Calculations on CaMnSe2 (I4_1/amd, #141) with PBE yield a V/N of 23.1 Å³/atom. With PBE, we obtain for Ag3In4Sb (Pm, #6) a ΔH_f of 0.04 eV/atom. With PBEsol, we obtain for SrFePbBi (I4/mmm, #139) a net magnetic moment μ of 0.00 μB/atom. Calculations on Na2FeO3 (Cmc2_1, #36) (+1% isotropic strain within the (001) plane) with revTPSS yield a net magnetic moment μ of 0.00 μB/atom. Calculations on Al5NP4 (R3m) with PBE yield a m_h* (harmonic average over directions) of 0.380 mₑ. With PET-OMat-S (machine-learned potential), we obtain for RuNi2 (Amm2, #38) a V/N of 11.9 Å³/atom. With GW (G0W0 from PBE), we obtain for cubic CsPbBr3 (Pm-3m) (+4.5% shear strain between [110] and [001]) a theoretical minimum direct band gap of 2.466 eV. Calculations on NbTiN2 (P-6m2) (on the lattice of HfTiN2) with LDA (VWN) yield an electronic DOS in a window of about ±0.2 eV centered on the Fermi energy of 0.539 states/eV per atom and a mean Fermi speed of 3.608 10⁵ m/s. In the lab, ZnSe (zincblende, F-43m) shows an electron mass of 0.14 m_e (300 K). Calculations on ZnSe (P3m1, #156) with revPBE yield an electron effective mass of 0.11 mₑ. In experiments on NiFe (alloy, Fm-3m), the saturation moment per atom is 1.64 μB (magnetic induction). Calculations on NiFe (C2/m) with vdW-DF-C09 yield a net magnetic moment μ of 1.63 μB/atom. With PBEsol, we obtain for Al2TaPO8 (P2) a ΔH_f of -2.71 eV/atom. Measurements on GeBi2Te4 (R-3m) find a volume of 29.61 Å³/atom (diffraction). Calculations on GeBi2Te4 (I-4m2, #119) with PBE yield a V/N of 34.6 Å³/atom. With PET-MAD-S 1.6+D3(BJ) (machine-learned potential), we obtain for YCuTe2 (P3m1, #156) (+2.4% isotropic strain within the (10-10) plane) a softest optical mode frequency at q = 0 (negative if unstable) of 68.99 cm-1. With PBE, we obtain for VRuC (Pmma, #51) a V/N of 10.5 Å³/atom. Calculations on Al4Ga4P5As3 (Cm, #8) with PBE (remark: doubtful) yield an electron effective mass of 0.17 mₑ. With GLLB-SC, we obtain for Li2GeTeO6 (R3) (-1% biaxial strain in the (11-20) plane) an electron effective mass of 0.56 mₑ. As measured, ZrSiO4 (zircon, I41/amd) has a formation enthalpy of -2033.4 kJ/mol (298 K). Calculations on ZrSiO4 (F-43m) with r2SCAN+D3(BJ)-ATM yield a ΔH_f of -3.18 eV/atom. Calculations on Sc3InN4 (Cmmm) with PBEsol yield a m_h* (harmonic average over directions) of 0.425 mₑ. Calculations on cubic ScPb2TaO6 with r2SCAN (remark: doubtful: it includes the strain energy of another functional's geometry) yield a ΔH_f of -2.63 eV/atom. As measured, BiSeBr (Pnma) has a smallest direct gap of 1.54 eV (film, room-temperature photoluminescence peak). Calculations on BiSeBr (Pnma, #62) (same cell size and shape as BiSeI) with PBE yield a theoretical minimum direct band gap of 1.565 eV. Calculations on MgZnTe2 (P3m1) (-1.2% biaxial strain in the (0001) plane) with PBEsol yield a V/N of 30.0 Å³/atom. With MACE-MPA-0 (machine-learned potential), we obtain for Mo2Nb2CN3 (P3m1, #156) a V/N of 10.7 Å³/atom. In the lab, MoS2 (R3m) shows a volume of 17.61 Å³/atom (diffraction). Calculations on rhombohedral MoS2 with PBE+D3(BJ) yield a V/N of 17.2 Å³/atom. As measured, CoFe (Pm-3m) has an ordered moment of 2.9 μB (for Fe, ordered alloy, neutron diffraction and magnetometer). With WC, we obtain for B2 CoFe (Pm-3m) an electronic DOS in a window of about ±0.2 eV centered on the Fermi energy of 0.723 states/eV per atom, a spin polarization near the Fermi level of -59.68 % and a highest spin moment of any atom of 2.797 μ_B. In the lab, Sb (Pm-3m) at ambient pressure shows a = 3.16 Å (diffraction). In the lab, Sb (hexagonal, R-3m) at ambient pressure shows a density of 6.684 g/cm³ (298 K). Calculations on Sb (Pm-3m) (at 1 GPa) with PBEsol yield a lattice parameter a of 3.047 angstrom, a ρ of 7.147 g/cm³, an average nearest-neighbor distance of 3.047 angstrom, a minimum first-shell distance around Sb of 3.047 angstrom, a longest Sb bond length in the first coordination shell of 3.047 angstrom and a relative volume variation of -1.589 %. With PBE+D3(BJ), we obtain for InSb (P4/nmm, #129) (same cell size and shape as InBi) an average nearest-neighbor distance of 3.051 angstrom and a mean bond length between the Sb site and its 4 nearest neighbours of 3.051 angstrom. Calculations on a freestanding sheet of TiS2 with PBE+rVV10L yield a conduction band minimum below the vacuum level of 6.05 eV. As measured, unstrained GaN (cubic, F-43m) has a band gap of 3.23 eV (300 K). Calculations on zinc-blende GaN (+1.6% isotropic strain within the (001) plane) with HSE06@PBE yield a theoretical energy gap of 2.81 eV. With MACE-MPA-0 (machine-learned potential), we obtain for Cu2InAlO4 (R-3m, #166) a Hill-averaged shear modulus G_H of 44.03 GPa, a Young's modulus E in the Hill approximation of 118.7 GPa, an elastic stiffness c11 of 172.8 GPa, an elastic stiffness c12 of 82.12 GPa, an elastic stiffness c13 of 87.14 GPa and an elastic stiffness c33 of 379.7 GPa. Calculations on PtFe2 (P-3m1, #164) with PBE yield a V/N of 13.6 Å³/atom. Calculations on calcite CaCO3 with SCAN yield a theoretical minimum direct band gap of 5.827 eV. With HSE06@PBE, we obtain for ordered Ge0.5Si0.5O2 (Cmmm, #65) (same cell size and shape as HfSiO4) a theoretical minimum direct band gap of 2.460 eV.